Calculated properties

With SevenNet-l3i5 (machine-learned potential), we obtain for a (010)-oriented surface of Ca$_2$PtAu (space group P2$_1$/m) (6.6 Å film) an E$_{surf}$ of 0.62 J m-2.
Calculations on W2O3I4 (space group C2/m) with rVV10 yield a Voigt–Reuss–Hill shear modulus of 27.91 GPa, a VRH Young's modulus of 70.47 GPa and a polycrystalline Poisson's ratio ν (Hill average) of 0.262.
With rev-vdW-DF2, we obtain for delta′-Ti$_2$N a N(E) within ~0.4 eV of E$_F$ of 0.499 states/eV per atom.
With HSEsol, we obtain for a (11-20) film of HgZn2S3 (about 8 Å thick (on the ordered crystal's own axes), with Te for the outermost S) a VBM depth below vacuum of 6.20 eV.
Calculations on the (100) surface of CuTa2O6 (space group Imm2) (8.5 Å film) with hybrid DFT (HSE06) yield an electron affinity of 5.14 eV.
With DFT (LDA), we obtain for indium substituting for tin in Hf$_5$SnSb$_2$ (space group C2/c) (1 in 4) (remark: doubtful: it includes the strain energy of another functional's geometry) a substitution energy of 0.22 eV.
With DFT (r2SCAN), we obtain for gallium substituting for gold in Au$_{12}$Ge (space group Im$\bar{3}$) (1 in 24) (remark: doubtful) a substitution energy of -0.60 eV.
Calculations on barium substituting for cesium in CsRbTl$_2$I$_4$ (space group P2/m) (1 in 4) with DFT (r2SCAN) yield a unit-cell parameter a of 9.170 Å, a lattice parameter b of 5.256 Å, a c-axis lattice parameter of 8.646 Å, an average distance from the dopant site to its 6 nearest neighbors of 3.488 Å and a relative change in volume per atom of -0.825 %.
Calculations on a (010)-oriented surface of Sc$_6$SbSe$_5$ (space group C2/m) (17.4 Å film) with HSE12s yield a work function Φ of 3.03 eV.
Calculations on ScO$_2$ (space group C2/m) with hybrid DFT (HSE06) yield a computed maximum gap around the Fermi energy of 5.309 eV and a computed HOMO-LUMO gap of 5.309 eV.
Calculations on Sc$_7$Te (space group Cmcm) with hybrid DFT (HSE06) yield a N(E) within ~0.4 eV of E$_F$ of 0.857 states/eV per atom.
In experiments on Mn2V2O7 (alpha, triclinic, P-1), the ordered moment is 5.19 μB (single crystal, for Mn, 4 K, single-crystal neutron diffraction refinement). With PBEsol+U, we obtain for thortveitite-type Mn$_2$V$_2$O$_7$ a maximum local spin moment of 4.514 Bohr magnetons.
With BEEF-vdW, we obtain for rhenium substituting for magnesium in hexagonal MgB$_2$ (1 in 24) a N(E) within ~0.4 eV of E$_F$ of 0.226 states/eV per atom.
With hybrid DFT (HSE06), we obtain for tellurium substituting for tin in Ca$_2$SnO$_4$ (space group Pbam) (1 in 8) a substitution energy of 3.30 eV.
With hybrid DFT (HSE06), we obtain for TiPd$_9$Al$_2$ (space group P4/mmm) a N(E) within ~0.4 eV of E$_F$ of 0.446 states/eV per atom.
Calculations on barium substituting for strontium in Sr$_2$Rh$_3$Sn (space group R$\bar{3}$m) (1 in 8) with DFT-PBEsol yield a substitution energy of 0.23 eV.
Calculations on Nb$_3$Au$_2$ (space group I4/mmm) with DFT (r2SCAN) yield a N(E) within ~0.4 eV of E$_F$ of 0.616 states/eV per atom.
Calculations on V substituting for Ta in TaMoN (space group P4/nmm) (1 in 8) with DFT-PBEsol yield a substitution energy of 0.46 eV.
Calculations on hafnium substituting for scandium in Mg$_3$Sc$_3$Rh$_2$ (space group P$\bar{6}$2m) (1 in 9) with DFT-PBEsol yield a N(E) within ~0.4 eV of E$_F$ of 0.727 states/eV per atom.
Calculations on a thin (100)-oriented layer of Mo$_2$CoB$_2$ (about 11 Å thick, with Rh for the outermost Co) with hybrid DFT (HSE06) yield a work function Φ of 4.43 eV.
Calculations on a neutral magnesium self-interstitial in MgV$_2$O$_6$ (space group C2/m) (27-atom cell) with optPBE-vdW yield a net magnetic moment of the simulation cell (spin only) of 1.998 Bohr magnetons and a maximum local spin moment of 0.799 Bohr magnetons.
Calculations on K2Sn3Te5 (space group C2/m) with HISS yield a computed direct gap E$_g$,dir of 0.708 eV.
Calculations on Lu4Te3O4 (space group C2/m) with DFT (r2SCAN) yield a real refractive index (193 nm) of 2.112 and an absorption index k at 193 nm of 1.582.
With HISS, we obtain for a (11$\bar{2}$0)-oriented surface of SrCaNiZn (space group R3m) (6.3 Å film) a N(E) within ~0.2 eV of E$_F$ of 0.571 states/eV per atom.
Calculations on a thin (101)-oriented layer of Sr$_3$Ca$_4$ (about 9 Å thick ({710} on the underlying cubic axes), with Y for the outermost Ca) with DFT-PBEsol yield an avg. NN distance r$_{NN}$ of 3.695 Å, a thickness t measured between outermost atomic centres of 7.321 Å and a first-neighbor distance from a substitutional site to the film's host atoms of 3.464 Å.
With PET-MAD-S 1.6 (machine-learned potential), we obtain for Au$_4$Ag (space group I4/m) a bulk modulus of 116 GPa.
With DFT-PBEsol, we obtain for strontium substituting for barium in BaMg$_5$Al$_2$ (space group Immm) (12.5% Sr) a N(E) within ~0.4 eV of E$_F$ of 0.434 states/eV per atom.
With DFT-PBEsol, we obtain for a (11$\bar{2}$0)-oriented surface of La$_2$ZnPtO$_6$ (space group R$\bar{3}$) (5.7 Å film) a computed direct gap E$_g$,dir of 0.360 eV.
Calculations on a (110) film of V2MoPd (about 11 Å thick, with Ni for the outermost Pd) with DFT-PBEsol yield a work function Φ of 4.61 eV.
Calculations on Mg2Cd4S2TeSe3 (space group C2) with DFT (LDA) yield a volume of 21.3 Å³/atom.
With revTPSS, we obtain for the (001) surface of CsAgCl2 (space group Cmcm) (11.1 Å film) (remark: doubtful: it includes the strain energy of another functional's geometry) an E$_{surf}$ of 0.12 J m-2.
Calculations on platinum substituting for titanium in L12 TiPd$_3$ (space group Pm$\bar{3}$m) (1 in 8) with DFT (LDA) (remark: doubtful: the average over energy may be far from the value at the Fermi level itself, and can even change the other way) yield a N(E) within ~0.4 eV of E$_F$ of 0.558 states/eV per atom.